First-principles data

chalcopyrite CdGeAs2 (I-42d), -3% uniaxial strain along [110] | DFT (r2SCAN) | lattice constant a: 5.894 Å | lattice constant c: 11.49 Å | density: 5.575 g/cm³ | mean distance to the nearest neighbour: 2.479 Å | shortest distance from As to its first shell of neighbours: 2.432 Å | longest distance from As to its first shell of neighbours: 2.639 Å [expt.: unstrained CdGeAs2 (I-42d): a = 5.94, c = 11.22 Å, density = 5.58 g/cm³ (single crystal, 298 K)]